Calculated properties

- orthorhombic AtCl3 [Cmc21, orthorhombic], shear strain of +1.8% between the [100] and [001] directions: M05 calculated smallest direct gap 3.298 eV
- trigonal GeInSSb [P3m1, trigonal]: HSE06+D3(BJ) (remark: doubtful: the cell may not be fully relaxed) calculated smallest direct gap 0.681 eV, hole mass (harmonic mean over directions) 0.191 m_e
- two-layer pseudowollastonite (CaO3Si) [C2/c, monoclinic], +2% (001) biaxial strain, out-of-plane dimension fixed: r²SCAN+D4 calculated smallest direct gap 5.383 eV
- rhombohedral BaSnTe2 [R-3m, rhombohedral]: evGW0@r²SCAN calculated smallest direct gap 1.864 eV
- In2GaN3 [P-3m1], at 20 GPa: DD-r²SCANH calculated smallest direct gap 2.612 eV
- trigonal Cd3MgTe4 [P3m1, trigonal]: MGGAC calculated smallest direct gap 2.394 eV
- β-OPb, -0.5% (100) biaxial strain: LDA calculated smallest direct gap 2.202 eV; vs experiment: unstrained OPb (P4/nmm): smallest direct gap 2.84 eV (300 K, optical absorption)
- trigonal Cd3HgTe6Zn2 [P3m1, trigonal], at 1 gigapascals: HISS+SOC calculated smallest direct gap 1.173 eV
- monoclinic MoRe2S5Se [Cm, monoclinic]: SCAN+rVV10 calculated smallest direct gap 0.690 eV
- CuC2N3 [Cmcm]: SOGGA calculated smallest direct gap 2.557 eV
- Zr3S2Se4 [P-3m1], +2% biaxial strain in the (0001) plane, other dimensions held: GFN1-xTB (tight binding) (remark: doubtful: it relaxed to a cell whose proportions differ from the given one's by over 8%) calculated smallest direct gap 0.096 eV
- Ga2AlN3 [P63mc]: GLLB-SC calculated smallest direct gap 4.074 eV; vs experiment: Ga2AlN3 (alloy, P63mc): band gap 4.09 eV (film, photoluminescence peak)